compound & symmetry & case & theory & remark & result & measured \\
\hline
1T-TiSe2 & P-3m1 & - & r2SCAN+D3(BJ) & - & unit cell dimension a 3.536 angstrom; unit cell dimension c 6.030 angstrom; mass density 5.233 g/cm³; average nearest-neighbor distance 2.546 angstrom; shortest center-to-vertex distance in the Ti coordination polyhedron 2.546 angstrom; d_max from Ti to its first coordination shell 2.546 angstrom & a = 3.54, c = 6.007 Å (hexagonal), density = 5.26 g/cm³ (hexagonal) \\
NbWMoS6 & Cm & - & PBE+D3(BJ) & - & unit cell dimension a 11.89 angstrom; unit-cell parameter b 3.211 angstrom; unit cell dimension c 9.470 angstrom; mass density 5.961 g/cm³; average nearest-neighbor distance 2.407 angstrom; β angle of the conventional unit cell 119.4 degrees & - \\
Ta2W2Se5Te3 & P3m1, trigonal & (0001) in-plane biaxial strain of +4.5% & rev-vdW-DF2 & - & unit cell dimension a 3.616 angstrom; unit cell dimension c 26.14 angstrom; mass density 8.452 g/cm³; average nearest-neighbor distance 2.661 angstrom; shortest center-to-vertex distance in the Se coordination polyhedron 2.604 angstrom; d_max from Se to its first coordination shell 2.650 angstrom & - \\
FeNiO2 & Fd-3m, cubic & - & GGA-PBE & not the ground state & unit cell dimension a 8.484 angstrom; mass density 6.376 g/cm³; average nearest-neighbor distance 2.115 angstrom & - \\
LiMg6InO8 & P4/mmm, tetragonal & - & GGA-PBE & - & unit cell dimension a 4.305 angstrom; unit cell dimension c 8.681 angstrom; mass density 4.083 g/cm³; average nearest-neighbor distance 2.090 angstrom; shortest center-to-vertex distance in the Mg coordination polyhedron 2.000 angstrom; d_max from Mg to its first coordination shell 2.341 angstrom & - \\
double perovskite Sr2FeCoO6 & Fm-3m, cubic & - & GGA-PBEsol & - & unit cell dimension a 7.550 angstrom; mass density 5.957 g/cm³; average nearest-neighbor distance 2.039 angstrom & - \\
BVO4 & I-4, tetragonal & under 2 GPa & r²SCAN & - & unit cell dimension a 4.596 angstrom; unit cell dimension c 7.216 angstrom; mass density 2.739 g/cm³; average nearest-neighbor distance 1.502 angstrom; shortest center-to-vertex distance in the V coordination polyhedron 1.707 angstrom; d_max from V to its first coordination shell 1.707 angstrom & - \\
InGaMgO4 & R3m, rhombohedral & - & LDA & - & unit cell dimension a 3.304 angstrom; unit cell dimension c 24.99 angstrom; mass density 5.752 g/cm³; average nearest-neighbor distance 1.963 angstrom; shortest center-to-vertex distance in the Mg coordination polyhedron 1.956 angstrom; d_max from Mg to its first coordination shell 1.971 angstrom & - \\
Cr3MnNi2B4 & Cmcm, orthorhombic & - & GGA-PBE & - & unit cell dimension a 2.988 angstrom; unit-cell parameter b 9.438 angstrom; unit cell dimension c 12.50 angstrom & - \\
GeSi5 & Cmc21, orthorhombic & - & GGA-PBE & - & unit cell dimension a 3.883 angstrom; unit-cell parameter b 10.83 angstrom; unit cell dimension c 12.82 angstrom; mass density 2.626 g/cm³; average nearest-neighbor distance 2.368 angstrom & - \\
MoRu3 & P63/mmc, hexagonal & (0001) in-plane biaxial strain of +3% & r²SCAN & - & unit cell dimension a 5.624 angstrom; unit cell dimension c 4.240 angstrom; mass density 11.41 g/cm³; average nearest-neighbor distance 2.664 angstrom; shortest center-to-vertex distance in the Ru coordination polyhedron 2.664 angstrom; d_max from Ru to its first coordination shell 2.829 angstrom & - \\
NbWSi4 & Amm2 & +1.2% biaxial strain in the (010) plane & r²SCAN & - & unit cell dimension a 4.097 angstrom; unit-cell parameter b 3.275 angstrom; unit cell dimension c 12.93 angstrom; mass density 7.448 g/cm³; average nearest-neighbor distance 2.606 angstrom; shortest center-to-vertex distance in the Si coordination polyhedron 2.573 angstrom & - \\
Cd2ZnS3 & I-4m2, tetragonal & - & r²SCAN & - & unit cell dimension a 4.018 angstrom; unit cell dimension c 17.35 angstrom; mass density 4.581 g/cm³; average nearest-neighbor distance 2.449 angstrom; shortest center-to-vertex distance in the Cd coordination polyhedron 2.533 angstrom; d_max from Cd to its first coordination shell 2.536 angstrom & - \\
MnFeTi4O8 & F-43m & - & GGA-PBEsol & - & unit cell dimension a 8.425 angstrom; mass density 4.778 g/cm³; average nearest-neighbor distance 1.977 angstrom & - \\
orthorhombic La2TiO5 & - & (010) in-plane biaxial strain of +1% & r²SCAN & - & unit cell dimension a 11.14 angstrom; unit-cell parameter b 3.892 angstrom; unit cell dimension c 11.55 angstrom; mass density 5.381 g/cm³; average nearest-neighbor distance 2.082 angstrom; shortest center-to-vertex distance in the Ti coordination polyhedron 1.788 angstrom & La2TiO5 (Pnma): a = 10.97, b = 3.93, c = 11.37 Å (diffraction, on the paper's own axes); unstrained La2TiO5 (Pnma): density = 5500 kg/m³ \\
Sr2TiSnO6 & I4/m, tetragonal & (001) in-plane biaxial strain of -1.2% & GGA-PBE & - & unit cell dimension a 5.582 angstrom; unit cell dimension c 8.178 angstrom; mass density 5.706 g/cm³; average nearest-neighbor distance 2.106 angstrom; shortest center-to-vertex distance in the Sn coordination polyhedron 2.052 angstrom; d_max from Sn to its first coordination shell 2.088 angstrom & - \\
Na3SbS3 & R3c, rhombohedral & - & GGA-PBEsol & - & unit cell dimension a 11.55 angstrom; unit cell dimension c 8.116 angstrom; mass density 3.049 g/cm³; average nearest-neighbor distance 2.617 angstrom; shortest center-to-vertex distance in the Sb coordination polyhedron 2.462 angstrom; d_max from Sb to its first coordination shell 2.462 angstrom & - \\
AuSbAsBr & P3m1 & at 2 GPa & GGA-PBE & - & unit cell dimension a 3.847 angstrom; unit cell dimension c 22.53 angstrom; mass density 8.167 g/cm³; average nearest-neighbor distance 2.801 angstrom & - \\
Ta7WC6Si2 & Cm, monoclinic & uniaxial strain ε = +0.8% along [001] & GGA-PBE & - & unit cell dimension a 9.774 angstrom; unit-cell parameter b 4.438 angstrom; unit cell dimension c 10.44 angstrom; mass density 12.80 g/cm³; average nearest-neighbor distance 2.156 angstrom; shortest center-to-vertex distance in the Si coordination polyhedron 2.139 angstrom & - \\
Al4Te2SeS & P3m1, trigonal & uniaxial strain ε = +1% along [1-100] & PBE+D3(BJ) & - & unit cell dimension a 3.882 angstrom; unit cell dimension c 16.42 angstrom; mass density 3.696 g/cm³; average nearest-neighbor distance 2.519 angstrom; shortest center-to-vertex distance in the Se coordination polyhedron 2.490 angstrom; d_max from Se to its first coordination shell 2.498 angstrom & - \\
GeSi2O6 & C222, orthorhombic & under 3 GPa & GGA-PBE & - & unit cell dimension a 5.159 angstrom; unit-cell parameter b 9.011 angstrom; unit cell dimension c 5.700 angstrom; mass density 2.817 g/cm³; average nearest-neighbor distance 1.639 angstrom; shortest center-to-vertex distance in the Si coordination polyhedron 1.621 angstrom & - \\
Ti2ZrMoSi4 & Pm & +2.4% uniaxial strain along [100] & GGA-PBE & - & unit cell dimension a 5.181 angstrom; unit-cell parameter b 3.679 angstrom; unit cell dimension c 6.543 angstrom; mass density 5.264 g/cm³; average nearest-neighbor distance 2.514 angstrom; shortest center-to-vertex distance in the Si coordination polyhedron 2.409 angstrom & - \\
CdZn3Te4 & Cm & at 12 GPa & GGA-PBE & - & unit cell dimension a 14.72 angstrom; unit-cell parameter b 4.216 angstrom; unit cell dimension c 6.794 angstrom; mass density 6.928 g/cm³; average nearest-neighbor distance 2.539 angstrom; average nearest-neighbor distance at the 4-coordinate Te site 2.606 angstrom & - \\
Fe4ZnB4Si & Cmmm, orthorhombic & FM state & GGA-PBEsol & - & unit cell dimension a 2.918 angstrom; unit-cell parameter b 10.61 angstrom; unit cell dimension c 5.599 angstrom; mass density 6.900 g/cm³; average nearest-neighbor distance 1.969 angstrom & - \\